DFT results

Task: estimate the r2SCAN meta-GGA result for SrLaFeSnO6 (#7) (remark: not the ground state).
Answer: calculated band gap 1.50 eV

Q: What does DFT-LDA give for purple plague (AuAl2) ((111)-plane biaxial strain: +1%)?
A: The calculated band gap is 0.00 eV.
Experiment gives unstrained AuAl2 (Fm-3m) a band gap of 0 eV (a metal, no gap).

Q: What does PBEsol+DMFT give for MnAu6Li (C2/m) (on the lattice of MnAu6Zn)?
A: The calculated band gap is 0.00 eV.

Task: estimate the PBE0 result for lithium nitride (#191).
Answer: calculated band gap 2.67 eV
In the lab, Li3N (P6/mmm) shows a band gap of 2.2 eV (300 K).

Q: What does PBEsol+D3 give for Rb3SbBr6 (Fm-3m) (at 6 GPa)?
A: The calculated band gap is 2.67 eV.

Task: estimate the DD-RSH-CAM result for Ca6SO2Br6 (P-31m).
Answer: calculated band gap 6.11 eV

Q: What does DFT-LDA give for Ni2GaSnAl (#8)?
A: The calculated band gap is 0.00 eV.

Task: estimate the evGW0@r²SCAN result for copper molybdate (#63) (+0.8% [100] uniaxial strain).
Answer: calculated band gap 4.11 eV

Task: estimate the HSE06 hybrid DFT result for NiCrSb2 (#194) (keeping the NiWSb2 lattice).
Answer: calculated band gap 0.00 eV

Q: What does HSE03 give for Zr3Se5Te (R3)?
A: The calculated band gap is 0.62 eV.

Q: What does HSE06 hybrid DFT give for Pt2FePd (Imm2)?
A: The calculated band gap is 0.00 eV.

Q: What does HSE06+D3 give for indium sulfide (#166)?
A: The calculated band gap is 1.79 eV.
In the lab, In2S3 (I41/amd) shows a band gap of 2.12 eV (powder, optical characterisation).

Task: estimate the GGA-PBEsol result for Sn2Cd2Se3Te (C2/m) (at 1.5 GPa).
Answer: calculated band gap 0.00 eV

Q: What does HSE06 hybrid DFT give for Rb2CaCl2Br2 (#139)?
A: The calculated band gap is 5.79 eV.

Q: What does HSE06+D3 give for C5H4N2O3Se2 (#2)?
A: The calculated band gap is 3.16 eV.

Q: What does GGA-PBEsol give for Pb3SnSe3Te (#38) (under biaxial strain of -3% in the (001) plane, other dimensions fixed)?
A: The calculated band gap is 0.00 eV.

Q: What does HSE06 hybrid DFT give for NiCuAl (Imma) (at 1.5 GPa)?
A: The calculated band gap is 0.00 eV.

Task: estimate the TM result for Ni3Ir (Immm).
Answer: calculated band gap 0.00 eV

Q: What does r2SCAN meta-GGA give for BaGdS2 (#166) ((0001)-plane biaxial strain: -2.4%)?
A: The calculated band gap is 0.00 eV.

Task: estimate the DD-r²SCANH result for MgMnTeO6 (#149) (pressurized to 4 GPa) (remark: not the ground state).
Answer: calculated band gap 4.33 eV

Q: What does HSE06 hybrid DFT give for Al2PAs (P-3m1)?
A: The calculated band gap is 0.00 eV.

Q: What does optB88-vdW give for RhLi7 (Fm-3m) (+2.25% shear strain between [001] and [110])?
A: The calculated band gap is 0.00 eV.

Q: What does HISS give for MnPd3Ni4 (#139)?
A: The calculated band gap is 0.00 eV.

Q: What does HLE16 give for C2H6N10S2 (#2)?
A: The calculated band gap is 2.51 eV.

Q: What does HSE06 hybrid DFT give for Hg3Mn3Se2Te4 (#156)?
A: The calculated band gap is 0.00 eV.

Q: What does GGA-PBEsol give for Nb3MoAs6 (#8)?
A: The calculated band gap is 0.00 eV.

Q: What does GW (G₀W₀@PBE) give for ScGa2AlN4 (Pm) (+6.75% shear strain between [100] and [010])?
A: The calculated band gap is 3.69 eV.

Q: What does rVV10 give for Hf4TiSSe9 (#156)?
A: The calculated band gap is 0.16 eV.

Task: estimate the r²SCAN+SOC result for Sr2PtCu (P63/mmc) (+3% biaxial strain in the (0001) plane, other dimensions held).
Answer: calculated band gap 0.00 eV

Q: What does r2SCAN meta-GGA give for Fe2Pt5Zn (#139) (magnetic moments reversed on every other (001) plane)?
A: The calculated band gap is 0.00 eV.

Task: estimate the HSE06 hybrid DFT result for EuGe2-type barium disilicide (-2% [1-100] uniaxial strain).
Answer: calculated band gap 0.00 eV
Experiment gives unstrained BaSi2 (orthorhombic BaSi2 type, Pnma) a band gap of 1.3 eV (300 K, indirect).

Task: estimate the PBEsol+DMFT result for Hf4TiW (#38).
Answer: calculated band gap 0.00 eV